1. defect chalcopyrite Ga<sub>2</sub>Se<sub>4</sub>Zn: r²SCAN+rVV10 density 5.21 g/cm³, energy above competing phases -28 meV/atom, cohesive energy 3.41 eV/atom; vs observed: density = 5.21 g/cm³ (defect chalcopyrite, structure assignment uncertain)
2. ZnIn2SnN4 [I-42m], (110) surface: DFT-r2SCAN surface energy 1.60 J/m2
3. Mn3V2O8 [Cmce]: r²SCAN+U (remark: the magnetic order is undecided) net moment 0.38 μB/atom
4. Ni<sub>2</sub>SiTi [Pnma]: DFT-r2SCAN volume 12.4 Å³/atom
5. Bi<sub>2</sub>FeGaO<sub>6</sub> [P1]: DFT-HSE06 computed band gap 3.23 eV
6. B<sub>7</sub>Ga<sub>24</sub>N<sub>32</sub>W [P1]: DFT-r2SCAN (remark: the magnetic order is undecided) largest atomic moment 0.46 μB, magnetisation 0.02 T, lead of parallel spins over the best other order 0.0 meV per magnetic atom
7. cubic O<sub>2</sub>Zr [Fm-3m]: DFT-HSE06 computed least direct gap 5.40 eV, computed band gap with spin-orbit coupling 5.00 eV; vs observed: band gap = 5.8 eV (cubic fluorite, indirect); O2Zr (monoclinic, P21/c): smallest direct gap = 5.3 eV (electron energy loss spectroscopy)
8. CdPdTeO6 [P-31c]: r²SCAN+rVV10 shear modulus 57 GPa, Young's modulus 151 GPa